How well do first-principles methods describe Nowotny–Juza LiZnN?

Band gap
- calculated, G0W0 with spin-orbit coupling: 1.99 eV
- calculated, GW (G0W0@r2SCAN): 2.00 eV
- calculated, GW (G0W0@LDA): 1.69 eV
- calculated, PBEsol: 0.68 eV
- calculated, PBE: 0.53 eV
- calculated, HSE06, on the r2SCAN structure: 1.89 eV
- calculated, HSEsol: 2.01 eV
- calculated, r2SCAN+D3(BJ): 1.13 eV
- calculated, HSE06: 1.90 eV
- calculated, PBE0: 2.55 eV
- calculated, GW (G0W0@PBE): 1.39 eV
- calculated, PBEsol-1/2, on the r2SCAN structure: 2.64 eV
- calculated, rSCAN: 1.07 eV
- calculated, revPBE+D3: 0.83 eV
- expt.: 1.98 eV (photoacoustic spectroscopy)
- expt.: 1.91 eV (at an unstated temperature)

Volume
- calculated, r2SCANh: 9.52 Å³/atom
- calculated, RPBE: 10.29 Å³/atom
- calculated, PBE0: 9.6 Å³/atom
- calculated, PBE: 9.959 Å³/atom
- calculated, revPBE+D3: 9.33 Å³/atom
- calculated, LDA: 9.181 Å³/atom
- calculated, revPBE+D3(BJ): 9.306 Å³/atom
- calculated, HSEsol: 9.34 Å³/atom
- calculated, r2SCAN+D3: 9.4 Å³/atom
- calculated, HSE06: 9.61 Å³/atom
- calculated, rSCAN: 9.617 Å³/atom
- calculated, BLYP: 10.31 Å³/atom
- calculated, r2SCAN: 9.61 Å³/atom
- calculated, r2SCAN+D4: 9.48 Å³/atom
- expt.: 9.67 Å³/atom (diffraction)